{"formula": "ThPaN2", "sg": "R-3m", "xc": "r²SCAN", "formation enthalpy [eV/atom]": -1.76}
{"formula": "USc2C3", "sg": "Immm", "xc": "r²SCAN", "formation enthalpy [eV/atom]": -0.58}
{"formula": "Mg2Al3Ge4", "sg": "P-3m1", "xc": "r²SCAN", "mean atomic volume [Å^3/atom]": 19.1}
{"formula": "LiSrBr3", "sg": "Cmcm", "xc": "HSE", "computed smallest direct gap [eV]": 5.74}
{"formula": "K4Cu11Se13", "sg": "I-42m", "xc": "r²SCAN+rVV10", "D_calc [g/cm^3]": 4.99, "E_coh per atom [eV/atom]": 3.43, "electronic DOS g(E_F) [per eV per atom]": 0.412}
{"formula": "Na5Li2P5O16", "sg": "C2/c", "xc": "r²SCAN+rVV10", "frequency of the lowest-lying optic mode at the zone centre [cm-1]": -79, "max. Gamma-point phonon frequency (incl. LO/TO splitting) [cm-1]": 1320}
{"formula": "TeSeO4", "sg": "P2_1", "xc": "r²SCAN, of the electrons alone, at long wavelengths", "birefringence": 0.209, "refr. index": 2.198}
{"formula": "LuSiI", "sg": "P-3m1", "xc": "r²SCAN+rVV10", "net magnetic moment μ [μ_B/atom]": 0.00}
{"formula": "Mo2AsTeSe3", "sg": "P-3m1", "xc": "r²SCAN+D4", "formation enthalpy [eV/atom]": -0.52}
{"formula": "NbS2", "sg": "R3m", "xc": "r²SCAN", "remark": "the magnetic order is undecided", "net magnetic moment μ [μ_B/atom]": 0.14}
{"formula": "rutile-type CoF2", "xc": "r²SCAN+U", "highest magnetic moment on any atom [μ_B]": 2.64, "magnetisation μ_0M [T]": 0.00, "energy change from FM to the most stable non-FM ordering [meV per magnetic atom]": -12, "measured": "ordered moment 2.57 μB (for Co, at a low temperature)"}
{"formula": "Cd5In2Te8", "sg": "I-4m2", "xc": "r²SCAN+rVV10", "electron DOS mass [m_e]": 0.14, "effective electron mass m_n* in the direction of lowest mass [m_e]": 0.14, "heaviest principal electron mass [m_e]": 0.17, "energy separation to the next conduction band at the CBM [eV]": 0.16, "hole density-of-states effective mass [m_e]": 2.75, "hole effective mass in the lightest direction [m_e]": 0.61}
{"formula": "Rb2K2I", "sg": "P4/nmm", "xc": "r²SCAN+rVV10", "computed VBM–CBM gap [eV]": 0.00}
{"formula": "Lu2Cd3Sn3", "sg": "R-3m", "xc": "r²SCAN+rVV10", "net magnetic moment μ [μ_B/atom]": 0.00}
{"formula": "K3Cu4S4", "sg": "Cmce", "xc": "a learned potential, on a structure that the potential relaxed and DFT didn't", "mean atomic volume of the structure optimised with a machine-learned potential and not with DFT [Å^3/atom]": 22.84, "MLIP formation energy (MLIP-relaxed structure, no DFT relaxation) [eV/atom]": -0.727, "MLIP energy above competing phases (MLIP-relaxed structure, no DFT relaxation) [meV atom⁻¹]": 70}
{"formula": "CsTeSe3", "sg": "P2_1/c", "xc": "r²SCAN+rVV10", "net magnetic moment μ [μ_B/atom]": 0.00}